Computed values

| Formula | Symmetry | Case | Theory | Remark | Result | lab value |
|---|---|---|---|---|---|---|
| orthorhombic Ti3Nb2Ru3 intermetallic | #65 | - | r2SCAN meta-GGA | - | unit-cell parameter a 6.273 angstrom; unit cell dimension b 8.743 angstrom; lattice constant c 4.499 angstrom; density ρ 8.515 g/cm³; mean nearest-neighbor separation 2.687 angstrom; min. Ru–1NN distance 2.684 angstrom | - |
| triclinic C16H11N3 | #2 | under 3 GPa | HSE06+D3 | - | unit-cell parameter a 8.122 angstrom; unit cell dimension b 8.199 angstrom; lattice constant c 8.518 angstrom; density ρ 1.625 g/cm³; mean nearest-neighbor separation 1.156 angstrom; min. H–1NN distance 1.075 angstrom | - |
| c-Hf3N4 | - | - | HSE06 hybrid DFT | - | unit-cell parameter a 6.695 angstrom; density ρ 13.09 g/cm³; mean nearest-neighbor separation 2.198 angstrom; min. Hf–1NN distance 2.198 angstrom; first-shell Hf bond distance (max.) 2.447 angstrom | a = 6.701 Å (Th3P4 type), density = 13.06 g/cm³ (cubic (c-Hf3N4)) |
| Sr2CuO2Cl2 | I4/mmm | - | r2SCAN+rVV10 | - | unit-cell parameter a 3.951 angstrom; lattice constant c 15.60 angstrom; density ρ 4.661 g/cm³; mean nearest-neighbor separation 2.408 angstrom | a = 3.97 Å |
| Cd4ZnS5 | R3m | - | r2SCAN meta-GGA | - | unit-cell parameter a 4.081 angstrom; lattice constant c 50.41 angstrom; density ρ 4.627 g/cm³; mean nearest-neighbor separation 2.480 angstrom | - |
| monoclinic CBr4 | #15 | under 8 GPa | HSE06+D3 | - | unit-cell parameter a 10.28 angstrom; unit cell dimension b 4.891 angstrom; lattice constant c 9.639 angstrom; density ρ 5.130 g/cm³; mean nearest-neighbor separation 1.911 angstrom; mean distance between the Br site and its first-shell neighbors 1.912 angstrom | - |
| trigonal TiW2MoCo8 intermetallic | #156 | - | r2SCAN meta-GGA | - | unit-cell parameter a 4.711 angstrom; lattice constant c 7.666 angstrom; density ρ 11.08 g/cm³; mean nearest-neighbor separation 2.452 angstrom | - |
| triclinic C8H22N2O20 | #2 | under 4.5 GPa | rVV10 | - | unit-cell parameter a 5.565 angstrom; unit cell dimension b 6.941 angstrom; lattice constant c 10.16 angstrom; density ρ 2.010 g/cm³; mean nearest-neighbor separation 1.134 angstrom; min. C–1NN distance 1.241 angstrom | C8H22N2O20 (P-1): a = 6.237, b = 7.194, c = 10.475 Å (single crystal, 100 K, single-crystal X-ray diffraction, on the paper's own axes) |
| triclinic C3F6 | #2 | under 1 GPa | r2SCAN+D3(BJ) | - | unit-cell parameter a 5.742 angstrom; unit cell dimension b 6.031 angstrom; lattice constant c 6.258 angstrom; density ρ 2.418 g/cm³; mean nearest-neighbor separation 1.326 angstrom; min. F–1NN distance 1.303 angstrom | - |
| In3AlP3As | P3m1 | -1.5% biaxial strain in the (0001) plane | HSE06 hybrid DFT | - | unit-cell parameter a 4.058 angstrom; lattice constant c 13.68 angstrom; density ρ 4.590 g/cm³; mean nearest-neighbor separation 2.480 angstrom; min. Al–1NN distance 2.369 angstrom; first-shell Al bond distance (max.) 2.447 angstrom | - |
| C8H9NSe | P-1 | at 0.5 GPa | r2SCAN+D3(BJ) | - | unit-cell parameter a 6.230 angstrom; unit cell dimension b 7.878 angstrom; lattice constant c 8.155 angstrom; density ρ 1.766 g/cm³; mean nearest-neighbor separation 1.150 angstrom; min. C–1NN distance 1.082 angstrom | - |
| monoclinic Mg3Y4Co2 intermetallic | #10 | under uniaxial strain of -1.5% in the [100] direction | r2SCAN meta-GGA | - | unit-cell parameter a 7.416 angstrom; unit cell dimension b 3.707 angstrom; lattice constant c 8.280 angstrom; density ρ 4.231 g/cm³; mean nearest-neighbor separation 2.750 angstrom; min. Y–1NN distance 2.685 angstrom | - |
| MnO4 | P2/m | spins alternating (001) planes | rev-vdW-DF2 | - | unit-cell parameter a 4.440 angstrom; unit cell dimension b 2.665 angstrom; lattice constant c 4.577 angstrom; density ρ 3.797 g/cm³; mean nearest-neighbor separation 1.604 angstrom | - |
| Mn2Co3Pt4Ni3 | P2/m | +1.5% biaxial strain in the (001) plane | DFT (PBEsol) | - | unit-cell parameter a 5.330 angstrom; unit cell dimension b 2.692 angstrom; lattice constant c 10.86 angstrom; density ρ 13.67 g/cm³; mean nearest-neighbor separation 2.559 angstrom; min. Ni–1NN distance 2.541 angstrom | - |
| trigonal PdAg3Au3In5 intermetallic | #156 | - | r2SCAN meta-GGA | doubtful: the k-mesh, or the interpolation on it, may be too coarse | unit-cell parameter a 5.602 angstrom; lattice constant c 9.578 angstrom | - |
| cubic tantalum cobalt silicide (TaCoSi) | #216 | - | r2SCAN meta-GGA | - | unit-cell parameter a 5.593 angstrom; density ρ 10.17 g/cm³; mean nearest-neighbor separation 2.422 angstrom | - |
| trigonal PtCu3Al6 intermetallic | #156 | (0001) biaxial strain, ε = +1.2% | r2SCAN meta-GGA | - | unit-cell parameter a 4.206 angstrom; lattice constant c 9.958 angstrom; density ρ 5.959 g/cm³; mean nearest-neighbor separation 2.463 angstrom; min. Al–1NN distance 2.413 angstrom; first-shell Al bond distance (max.) 3.071 angstrom | - |
| In3BiTe4 | I4/mmm | - | r2SCAN meta-GGA | - | unit-cell parameter a 6.306 angstrom; lattice constant c 12.75 angstrom; density ρ 6.970 g/cm³; mean nearest-neighbor separation 3.153 angstrom | - |
| rhombohedral bismuth chromium fluoride (BiCrF6) | #148 | - | HSE06 hybrid DFT | doubtful: two programs disagree under PBEsol | unit-cell parameter a 5.622 angstrom | - |
| tetragonal CrPd8 intermetallic | #139 | without spin polarization | DFT (PBEsol) | - | unit-cell parameter a 8.173 angstrom; lattice constant c 3.819 angstrom; density ρ 11.76 g/cm³; mean nearest-neighbor separation 2.661 angstrom | - |
| Hf2InP | P63/mmc | +1.5% biaxial strain in the (0001) plane | r2SCAN meta-GGA | - | unit-cell parameter a 3.600 angstrom; lattice constant c 14.82 angstrom; density ρ 10.04 g/cm³; mean nearest-neighbor separation 2.663 angstrom; min. In–1NN distance 3.080 angstrom; first-shell In bond distance (max.) 3.080 angstrom | - |
| TlAgMnSnI6 | R3 | - | HSE06 hybrid DFT | - | unit-cell parameter a 8.003 angstrom; lattice constant c 20.92 angstrom; density ρ 5.355 g/cm³; mean nearest-neighbor separation 3.017 angstrom | - |
| α-WCl6 | - | - | HSE06+D3 | - | unit-cell parameter a 6.321 angstrom; lattice constant c 17.20 angstrom; density ρ 3.319 g/cm³; mean nearest-neighbor separation 2.280 angstrom; min. Cl–1NN distance 2.280 angstrom; first-shell Cl bond distance (max.) 2.280 angstrom | a = 6.1, c = 16.71 Å (α), density = 3.52 g/cm³ (rhombohedral, 298 K) |
| cubic copper zinc oxide (Cu6ZnO8) | #225 | under uniaxial strain of -0.5% in the [111] direction | r2SCAN meta-GGA | - | unit-cell parameter a 9.021 angstrom; density ρ 5.200 g/cm³; mean nearest-neighbor separation 1.902 angstrom; min. Cu–1NN distance 1.880 angstrom; first-shell Cu bond distance (max.) 1.887 angstrom; mean lateral strain ε_lat 0.202 % | - |
| C18H10Cl2O2S2 | P-1 | -3.6% uniaxial strain along [100] | r2SCAN+D3(BJ) | - | unit-cell parameter a 3.687 angstrom; unit cell dimension b 8.809 angstrom; lattice constant c 11.33 angstrom; density ρ 1.785 g/cm³; mean nearest-neighbor separation 1.266 angstrom; min. H–1NN distance 1.080 angstrom | C18H10Cl2O2S2 (P-1): a = 3.861, b = 8.825, c = 11.232 Å (single crystal, 130 K, single-crystal X-ray diffraction, on the paper's own axes) |
| orthorhombic Ge2Si2C | #44 | - | r2SCAN meta-GGA | - | unit-cell parameter a 3.602 angstrom; unit cell dimension b 3.635 angstrom; lattice constant c 25.93 angstrom; density ρ 4.177 g/cm³; mean nearest-neighbor separation 2.170 angstrom; min. Si–1NN distance 2.036 angstrom | - |
| orthorhombic MgAsP | #21 | - | HSE06 hybrid DFT | - | unit-cell parameter a 11.02 angstrom; unit cell dimension b 11.02 angstrom; lattice constant c 4.484 angstrom; density ρ 3.175 g/cm³; mean nearest-neighbor separation 2.381 angstrom; min. P–1NN distance 2.203 angstrom | - |
| GaTaO4 | Cmmm | - | HSE06 hybrid DFT | - | unit-cell parameter a 6.464 angstrom; unit cell dimension b 6.685 angstrom; lattice constant c 3.023 angstrom; density ρ 8.000 g/cm³; mean nearest-neighbor separation 1.974 angstrom | - |
| CuGaO2 | Pna21 | - | r2SCAN meta-GGA | - | unit-cell parameter a 5.351 angstrom; unit cell dimension b 6.493 angstrom; lattice constant c 5.443 angstrom; density ρ 5.805 g/cm³; mean nearest-neighbor separation 1.884 angstrom; min. O–1NN distance 1.852 angstrom | a = 5.46, b = 6.61, c = 5.274 Å (293 K, synchrotron powder X-ray diffraction, on the paper's own axes); CuGaO2 (R-3m): density = 6.034 g/cm³ (X-ray) |
| monoclinic Co3Cu2Al intermetallic | #12 | - | DFT (PBEsol) | - | unit-cell parameter a 8.431 angstrom; unit cell dimension b 2.600 angstrom; lattice constant c 6.746 angstrom; density ρ 8.144 g/cm³; mean nearest-neighbor separation 2.459 angstrom; cell angle beta (conventional cell) 114.2 degrees | - |
| Cs2Li2RhO4 | Immm | - | r2SCAN meta-GGA | - | unit-cell parameter a 3.515 angstrom; unit cell dimension b 6.241 angstrom; lattice constant c 13.30 angstrom; density ρ 5.084 g/cm³; mean nearest-neighbor separation 2.165 angstrom; min. Cs–1NN distance 3.123 angstrom | - |
| monoclinic ordered GaSe0.5S0.5 | #10 | under uniaxial strain of +0.5% in the [010] direction | DFT (PBEsol) | - | unit-cell parameter a 4.509 angstrom; unit cell dimension b 3.776 angstrom; lattice constant c 9.915 angstrom; density ρ 4.929 g/cm³; mean nearest-neighbor separation 2.394 angstrom; min. Ga–1NN distance 2.367 angstrom | - |